DFT-HSE06 run on FeGa₃ (space group P4₂/mnm, #136), uniaxial [100] strain of -1.5% finished: mean atomic volume = 15.4 A^3/atom [observed: unstrained FeGa3 (P42/mnm): volume 16.12 Å³/atom (diffraction)]
HSEsol+SOC run on La₄Au₃Zn (space group Pmm2, #25) finished: mean atomic volume = 26.9 A^3/atom
PET-OMat-S+D3(BJ) (machine-learned potential) run on cubic perovskite CaSnO₃ (space group Pm3̄m, #221) finished: mean atomic volume = 13.2 A^3/atom [observed: volume 10.97 Å³/atom (diffraction)]
r²SCAN+rVV10 run on H₈Ni₃P₂O₁₂ (space group P2₁/c, #14) finished: mean atomic volume = 8.1 A^3/atom
r²SCAN+D4 run on C4S6 (space group P21/c), at 6 GPa finished: mean atomic volume = 15.1 A^3/atom
DFT-PBEsol run on CaCuAl₄Ge₂ (space group R3̄m, #166) finished: mean atomic volume = 19.0 A^3/atom
r²SCAN+D3(BJ) run on TiSnPtS6 (space group R3) finished: mean atomic volume = 20.7 A^3/atom
DFT (LDA) run on LiGeBiSe₃ (space group P3m1, #156) finished: mean atomic volume = 22.4 A^3/atom
MACE-MPA-0 (machine-learned potential) run on Pb₄SnS₅ (space group R3̄m, #166) finished: mean atomic volume = 26.8 A^3/atom
PET-MAD-S 1.6+D3(BJ) (machine-learned potential) run on Rb₂CsRhF₆ (space group Fm3̄m, #225) finished: mean atomic volume = 20.5 A^3/atom
PET-OMat-S (machine-learned potential) run on RbPbRhF6 (space group F-43m), at 2 GPa finished: mean atomic volume = 15.0 A^3/atom
MACE-MPA-0 (machine-learned potential) run on Ta6MoW4Cu (space group Imm2) finished: mean atomic volume = 16.8 A^3/atom
r²SCAN+D3(BJ) run on Ga₃Se₂S (space group P3m1, #156), (0001)-plane biaxial strain: +0.75% finished: mean atomic volume = 23.7 A^3/atom
SevenNet-0 (machine-learned potential) run on BaLiSeF (space group P4/nmm) finished: mean atomic volume = 22.1 A^3/atom
DFT (LDA) run on Si (space group Ia3̄, #206), uniaxial [110] strain of -3% finished: mean atomic volume = 17.4 A^3/atom [observed: unstrained Si (Ia-3): volume 18.26 Å³/atom (diffraction)]
PET-MAD-S 1.6 (machine-learned potential) run on CoCN₂ (space group P6₃/mmc, #194) finished: mean atomic volume = 8.8 A^3/atom